We ran DFT-PBE on Zn2STe (space group P3m1) (shear strain of +3.38% between the [1-100] and [11-20] directions) and found that its strain energy is 2.251 meV/atom and its τ_shear is 0.869 GPa. When nickel boride (NiB) (space group P63/mmc) (+2% (0001) biaxial strain) is calculated with DFT-PBEsol (remark: without LO-TO splitting), the highest-frequency Γ mode without LO–TO splitting is 1131 1/cm. We ran PET-MAD-S 1.6 (machine-learned potential) on gallium aluminum nitride (Ga3Al5N8) (space group P3m1) (P3m1-ordered, unlike-pair fraction 25%) and found that its E − E(P3m1 order, 38% unlike pairs) is 0.319 meV/atom. When tin titanium carbide (SnTiC2) (space group R-3m) (-3.6% (0001) biaxial strain) is calculated with DFT-PBE, the DOS within ~0.2 eV of EF is 0.268 states/eV per atom, the average band velocity magnitude at EF is 5.234 10⁵ m/s, the strain energy is 45.05 meV/atom and the mean biaxial stress (tension positive) is -17.16 GPa. When niobium molybdenum chromium nitride (NbMo2CrN4) (space group P-3m1) is calculated with MACE-MPA-0 (machine-learned potential), the bulk modulus B0 is 385 GPa. When aluminum iron oxide (AlFeO3) (space group R3c) is calculated with DFT-r2SCAN (remark: not the ground state), the atomic volume is 9.3 Å³/atom. Experiment gives AlFeO3 (Pna21) a volume of 9.85 Å³/atom (298 K, diffraction). We ran DFT-PBE on VCuO2S (space group P4/mmm) (constrained to the CdVO2S lattice) and found that its computed energy band gap is 0.00 eV. When Na2Ge2Se5 (space group Cmcm) (-2.4% [010] uniaxial strain, lateral dimensions fixed) is calculated with DFT-PBE, the computed energy band gap is 1.51 eV.